compound & symmetry & observed & method & remark & top optical phonon [cm-1] \\
\hline
Sb₄Se₃Te₃ & C2/m, #12 & - & PET-OMat-S (machine-learned potential) & without LO-TO splitting & 185 \\
LaPd₂Zn & P6₃/mmc, #194 & - & MACE-MPA-0 (machine-learned potential) & without LO-TO splitting & 165 \\
TiVO₄ & Pc, #7 & - & GGA-PBEsol & without LO-TO splitting & 744 \\
BiSbTe₃ & P2/m, #10 & BiSbTe3 (alloy, R-3m): highest zone-centre phonon = 155.5 cm⁻¹ (Raman) & PET-MAD-S 1.6+D3(BJ) (machine-learned potential) & without LO-TO splitting & 168 \\
Sr₃Fe₂O₅ & Immm, #71 & - & GGA-PBEsol & without LO-TO splitting & 582 \\
AuCuSnBi & P3m1, #156 & - & GGA-PBE & without LO-TO splitting & 185 \\
ScInGa₂O₆ & P3̄m1, #164 & - & GGA-PBEsol & without LO-TO splitting & 668 \\
Bi₂Sb₂S₃Te₃ & Cm, #8 & - & PET-OMat-S+D3(BJ) (machine-learned potential) & without LO-TO splitting & 224 \\
TaMoC2 & P-6m2 & - & MACE-MPA-0 (machine-learned potential) & without LO-TO splitting & 587 \\
CuZnSe₂ & R3m, #160 & - & MACE-MPA-0 (machine-learned potential) & without LO-TO splitting & 194 \\
In2SeS & P-3m1 & - & PBE+D3(BJ) & without LO-TO splitting & 275 \\
WMo₂Si₆ & C222, #21 & - & PET-OMAD-S+D3(BJ) (machine-learned potential) & without LO-TO splitting & 430 \\
Ta₂VC₃ & Immm, #71 & - & GGA-PBEsol & without LO-TO splitting & 708 \\
MgCu2TiO4 & C2/m & - & GGA-PBE & without LO-TO splitting & 685 \\
WMo₂C₃ & Cm, #8 & - & PET-OMat-S (machine-learned potential) & without LO-TO splitting & 662 \\
TaNbCS & Imm2, #44 & - & MACE-MPA-0 (machine-learned potential) & without LO-TO splitting & 386 \\
HfMoAs4 & Cm & - & GGA-PBEsol & without LO-TO splitting & 289 \\
Be2YTaSi2 & P-3m1 & - & PET-OMat-S (machine-learned potential) & without LO-TO splitting & 648 \\
LiCrPBr & P3m1 & - & GGA-PBEsol & without LO-TO splitting & 362 \\
HfWC & P3m1, #156 & - & SevenNet-l3i5 (machine-learned potential) & without LO-TO splitting & 530 \\
Ga₄AlSb₅ & Imm2, #44 & - & PET-MAD-S 1.6 (machine-learned potential) & without LO-TO splitting & 316 \\
ScNb₂VB₄ & Amm2, #38 & - & MACE-MPA-0 (machine-learned potential) & without LO-TO splitting & 736 \\
HfTa₂C₃ & I4/mmm, #139 & - & PET-OMAD-S (machine-learned potential) & without LO-TO splitting & 662 \\
Ga₂Al₃PSb₄ & R3m, #160 & - & PET-OMat-S (machine-learned potential) & without LO-TO splitting & 408 \\